{"formula": "S2 Se2 Si1 Sn1", "case": "2D form", "xc": "r²SCAN", "remark": "doubtful", "E_vac − E_VBM [eV]": 6.3}
{"formula": "rock-salt NaF", "sg": "Fm-3m", "xc": "HSE06+D3(BJ)", "computed E_gap [eV]": 8.3, "lab value": "band gap 11.6 eV (NaCl structure)"}
{"formula": "germanium selenide (GeSe)", "case": "2D form, both in-plane lattice constants changed by +1.5%", "xc": "PBE", "frequency of the lowest Γ-point optical mode (negative values denote imaginary frequencies) [cm-1]": 13.01}
{"formula": "Mg2 O3 Zn1", "sg": "I4/mmm, no. 139", "case": "+0.8% biaxial strain parallel to (001)", "xc": "PBEsol", "remark": "without LO-TO splitting", "maximum zone-center phonon frequency (no LO-TO splitting) [cm-1]": 560}
{"formula": "Eu2SrCo6P6", "sg": "Immm", "xc": "PBE+U", "formation energy per atom [eV atom⁻¹]": -0.9}
{"formula": "Co1 Cu1 Ni1 Ti1", "sg": "P4mm, no. 99", "xc": "PET-OMat-S (machine-learned potential)", "remark": "without LO-TO splitting", "maximum zone-center phonon frequency (no LO-TO splitting) [cm-1]": 254}
{"formula": "Fe1 Mn1 Ni1 Pt1", "sg": "Pmmm, no. 47", "case": "+1.6% uniaxial strain parallel to [100]", "xc": "r²SCAN", "total magnetic moment per atom [μB per atom]": 2.0}
{"formula": "Ta2Co", "sg": "I4/mcm", "case": "+1% biaxial strain in the (001) plane", "xc": "SevenNet-l3i5 (machine-learned potential)", "E_strain [meV/atom]": 2.652, "mean in-plane stress (negative in compression) [GPa]": 2.713}
{"formula": "LuScTa2O8", "sg": "P2", "xc": "PBE", "directionally averaged hole effective mass (harmonic mean) [mₑ]": 2.213}
{"formula": "Al1 Ga1 O3", "sg": "R3m, no. 160", "xc": "PBE+D3", "computed E_gap [eV]": 2.7, "lab value": "Al1 Ga1 O3 (alloy, R-3c): band gap 6.45 eV (film, XPS energy-loss onset)"}
{"formula": "As6 Ga2 In5 N1", "sg": "R3m, no. 160", "xc": "PET-OMAD-S (machine-learned potential)", "frequency of the lowest Γ-point optical mode (negative values denote imaginary frequencies) [cm-1]": 24.73}
{"formula": "Na1 O9 Sb3", "sg": "P6/mmm, no. 191", "case": "-2% biaxial strain parallel to (0001)", "xc": "PET-OMat-S (machine-learned potential)", "E_strain [meV/atom]": 14.11, "mean in-plane stress (negative in compression) [GPa]": -8.014}
{"formula": "Cr1 N2 Nb1", "sg": "P-6m2, no. 187", "xc": "PET-OMat-S (machine-learned potential)", "modulus of rigidity (Hill average) [GPa]": 165.2, "Hill-averaged Young's modulus [GPa]": 410.0, "stiffness matrix element C11 [GPa]": 460.3, "stiffness matrix element C12 [GPa]": 148.5, "stiffness matrix element C13 [GPa]": 127.2, "stiffness matrix element C33 [GPa]": 670.6}
{"formula": "Co3 Li4 Mn1 O8", "sg": "R-3m, no. 166", "xc": "PBE", "volume [Å^3/atom]": 8}
{"formula": "Cr1 Nd2 O6 V1", "sg": "P4/mmm, no. 123", "case": "pressure: 8 GPa", "xc": "PBE", "volume [Å^3/atom]": 11}
{"formula": "S1 Se1 Zn2", "sg": "P-4m2, no. 115", "case": "-1.2% uniaxial strain parallel to [001]", "xc": "PBE", "E_strain [meV/atom]": 0.510, "uniaxial stress (+ tensile, − compressive) [GPa]": -0.606}
{"formula": "InGaAlSb3", "sg": "P3m1", "case": "+2% uniaxial strain along [1-100]", "xc": "PBEsol", "mean transverse strain ε_trans [%]": -0.545}
{"formula": "GeZrO3", "sg": "Pm-3m", "xc": "SevenNet-0 (machine-learned potential)", "formation energy per atom [eV atom⁻¹]": -2.0}
{"formula": "B1 In4 P5", "sg": "Cm, no. 8", "case": "-2% biaxial strain parallel to (001)", "xc": "PBE", "computed direct band gap [eV]": 0.537}
{"formula": "dicobalt phosphide (Co2P)", "sg": "Fm-3m, no. 225", "case": "+2.25% (001) biaxial strain, out-of-plane dimension fixed", "xc": "LDA", "Fermi velocity averaged over the Fermi surface [10⁵ m/s]": 4.604, "E_strain [meV/atom]": 20.78, "mean in-plane stress (negative in compression) [GPa]": 12.81}
{"formula": "Co3 Ir1", "sg": "Pm-3m, no. 221", "xc": "PET-OMat-S (machine-learned potential)", "volume [Å^3/atom]": 12}
{"formula": "pyrochlore ytterbium titanate", "case": "+4.5% biaxial strain parallel to (001)", "xc": "HSEsol", "remark": "4f levels left out", "computed direct band gap [eV]": 3.554}
{"formula": "Ag2 Cu1 Sn1", "sg": "Pmm2, no. 25", "case": "+0.5% uniaxial strain parallel to [001]", "xc": "r²SCAN", "volume [Å^3/atom]": 17}
{"formula": "B1 La1 N1 Ni1", "sg": "P4/nmm, no. 129", "case": "+1.6% biaxial strain parallel to (110)", "xc": "CHGNet 0.3.0 (machine-learned potential)", "volume [Å^3/atom]": 13, "lab value": "unstrained B1 La1 N1 Ni1 (P4/nmm): volume 13.29 Å³/atom (diffraction)"}